Simulation summary

1. Hg2Tl6SeS2 (C2/m): r2SCAN+rVV10 mean Bader charge (Hg) -0.08 e, mean Bader charge (Tl) 0.49 e, mean Bader charge (Se) -0.85 e, mean Bader charge (S) -0.95 e
2. LaAuO (P4/nmm): DFT-r2SCAN formation energy -2.40 eV per atom
3. BaPdRuO<sub>6</sub> (P312): DFT-r2SCAN magnetisation 0.17 T, spin polarisation at Fermi level 100 %
4. MgGaAlS<sub>4</sub> (Imma): DFT-r2SCAN mean Bader charge (Mg) 1.70 e, mean Bader charge (Ga) 1.36 e, mean Bader charge (Al) 2.36 e, mean Bader charge (S) -1.36 e
5. Zr<sub>4</sub>PtN<sub>2</sub> (Cmcm): DFT-r2SCAN reflectance (450 nm) 43 %, reflectance (550 nm) 51 %, reflectance (633 nm) 53 %, reflectance (650 nm) 54 %
6. Ca<sub>3</sub>HfNb<sub>3</sub>N<sub>8</sub> (R-3m): DFT-r2SCAN mean Bader charge (Ca) 1.43 e, mean Bader charge (Hf) 2.31 e, mean Bader charge (Nb) 2.34 e, mean Bader charge (N) -1.71 e
7. HgBe2Br6 (C2/c): r2SCAN+rVV10 volume 27.1 Å³ per atom
8. CaC (C2/m): r2SCAN+rVV10 volume 22.2 Å³ per atom
9. RbBi2Br7 (P-1): r2SCAN+rVV10 electron density of states mass 3.9 m_e, effective density of conduction states at 300 K 2e+20 per cm³, distance to the next conduction band 0.00 eV, hole mass 4.8 m_e, hole density of states mass 4.7 m_e, effective density of valence states at 300 K 2.6e+20 per cm³
10. K<sub>3</sub>CeAc<sub>2</sub>O<sub>6</sub> (C2/m): r2SCAN+U distance to the next valence band of its spin 2.72 eV, distance to the valence top of the other spin 2.74 eV
11. Sc<sub>8</sub>Sn (I4/mmm): DFT-r2SCAN volume 24.2 Å³ per atom
12. Na2Mn(SO4)2·2H2O (P21/c): r2SCAN+U shear modulus 21.7 GPa, Young's modulus 56.1 GPa, Poisson ratio 0.29, density 2.77 g/cm³, hydrostatic bulk modulus 44.5 GPa, universal anisotropy index 0.49; vs measured: density 2.824 g/cm³ (pycnometry)
13. TiNb<sub>6</sub>Rh<sub>2</sub> (C2/m): DFT-r2SCAN interband ε2 (3 eV) 18, interband ε2 (5 eV) 15
14. Pr<sub>2</sub>NiGa<sub>12</sub> (P4/nbm): DFT-r2SCAN mean Bader charge (Pr) 1.43 e, mean Bader charge (Ni) -0.57 e, mean Bader charge (Ga) -0.19 e
15. VCr<sub>2</sub>Si (Ama2): DFT-r2SCAN volume 11.8 Å³ per atom
16. Y3Ni2AuIn3 (P-62m): DFT-r2SCAN mean interband ε2 from 800 to 2500 nm 24
17. Pd<sub>9</sub>AuGa<sub>2</sub> (P4/mmm): DFT-r2SCAN formation energy -0.33 eV per atom
18. C<sub>10</sub>H<sub>10</sub>Cl<sub>4</sub>N<sub>6</sub>Zn (Cmc2<sub>1</sub>): DFT-HSE06 calculated band gap 4.29 eV
19. HgAlSe<sub>2</sub> (I4/mcm): r2SCAN+rVV10 formation energy -0.62 eV per atom
20. Ce<sub>2</sub>PtSi<sub>2</sub> (C2/m): DFT-r2SCAN volume 22.6 Å³ per atom
21. BiCdSe<sub>2</sub>Br (C2/m): r2SCAN shifted to the HSE06 gap with spin–orbit coupling refractive index at 589 nm (at 35° from c) 3.37, refractive index at 589 nm (at 35° from a) 4.21, refractive index at 589 nm (along b) 4.70
22. CmTiO<sub>3</sub> (Pnma): r2SCAN+U mean Bader charge (Cm) 2.08 e, mean Bader charge (Ti) 2.05 e, mean Bader charge (O) -1.37 e
23. As<sub>2</sub>Se<sub>3</sub> (P-3m1): r2SCAN+rVV10 bulk modulus 40 GPa; vs measured: As2Se3 (amorphous): bulk modulus 14 GPa
24. SrAu6Sn2 (P4/mmm): DFT-r2SCAN mean Bader charge (Sr) 1.48 e, mean Bader charge (Au) -0.34 e, mean Bader charge (Sn) 0.29 e
25. CuRhVS4 (Imma): DFT-r2SCAN mean Bader basin volume (Cu) 13.3 Å³, mean Bader basin volume (Rh) 13.9 Å³, mean Bader basin volume (V) 9.2 Å³, mean Bader basin volume (S) 20.4 Å³
26. RbTlCaBr<sub>4</sub> (I4mm): r2SCAN+rVV10 mean Bader charge (Rb) 0.87 e, mean Bader charge (Tl) 0.75 e, mean Bader charge (Ca) 1.53 e, mean Bader charge (Br) -0.79 e
27. LaN (Pmmn): DFT-r2SCAN gap slope with pressure -57.2 meV/GPa, calculated gap slope with log volume 6.90 eV, calculated least direct gap slope with log volume 7.45 eV, hydrostatic bulk modulus 121 GPa; vs measured: LaN (Fm-3m): bulk modulus 135.5 GPa (powder, high-pressure XRD)
28. SrMnO<sub>2</sub>Cl (Cmcm): r2SCAN+U electron effective mass 2.60 electron masses
29. RbTl<sub>2</sub>ZrI<sub>8</sub> (P-1): r2SCAN+rVV10 formation energy -0.98 eV per atom
30. Pb2HgO2IBr (Cm): r2SCAN+rVV10 electrons per atom (filled shells, Pb 6s) 1.9, band centre from the valence band top (filled shells, Pb 6s) -6.28 eV, electrons per atom (filled shells, Pb 6p) 1.1, band centre from the valence band top (filled shells, Pb 6p) -2.91 eV, electrons per atom (filled shells, Hg 5d) 9.8, band centre from the valence band top (filled shells, Hg 5d) -6.13 eV
31. Sr<sub>4</sub>O(SeO<sub>3</sub>)Se<sub>2</sub> (Pm): DFT-r2SCAN electron density of states mass 0.60 m_e, effective density of conduction states at 300 K 1.2e+19 per cm³, distance to the next conduction band 0.56 eV, hole mass 1.0 m_e, hole density of states mass 3.0 m_e, effective density of valence states at 300 K 1.3e+20 per cm³
32. SrBi<sub>6</sub>V<sub>4</sub>O<sub>20</sub> (P-1): DFT-r2SCAN bulk over shear modulus 1.64, longitudinal sound speed 3.68 km/s, transverse sound speed 2.13 km/s, mean sound speed 2.37 km/s, Debye temperature 286 K, minimum lattice thermal conductivity 0.73 W/(m K)